First-principles data

SevenNet-0 (machine-learned potential) run on Pb₂CdSe₃ in C2/m finished: average volume per atom = 27.9 Å³ per atom
MACE-MPA-0 (machine-learned potential) run on LiCaCoH6 in F-43m, +1% biaxial strain in the (110) plane finished: average volume per atom = 8.8 Å³ per atom
r²SCAN run on YZn3InO6 in R3m finished: average volume per atom = 13.3 Å³ per atom
GGA-PBEsol run on VFeSb in P6₃/mmc, uniaxial strain ε = -1.5% along [11̄00] finished: average volume per atom = 14.1 Å³ per atom
TPSSh run on GaAl₅SbAs₅ in P3m1, ε_biax = -1.5% in the (0001) plane finished: average volume per atom = 23.5 Å³ per atom
LDA run on CaIrRuSn₂ in I4̄m2 finished: average volume per atom = 21.1 Å³ per atom
r2SCAN+D3(BJ)-ATM run on Zr₂In₂N in R3̄m finished: average volume per atom = 19.1 Å³ per atom
SCAN+rVV10 run on MgWPt2 in P4/mmm finished: average volume per atom = 14.9 Å³ per atom
r²SCAN run on AgCrO2 in Cmcm finished: average volume per atom = 11.9 Å³ per atom; vs experimental value: AgCrO2 (R-3m): volume 11.90 Å³/atom (diffraction)
r²SCAN run on Sn2Pt2S2Te5Se in Cm (remark: doubtful: it relaxed to a cell whose proportions differ from the given one's by over 8%) finished: average volume per atom = 27.5 Å³ per atom
HSE06 run on FeIr₃ in P6₃/mmc (remark: not the ground state) finished: average volume per atom = 13.8 Å³ per atom
GGA-PBEsol run on ordered Hf₃Ta₀.₅Nb₀.₅Al₂ in C2/m finished: average volume per atom = 18.6 Å³ per atom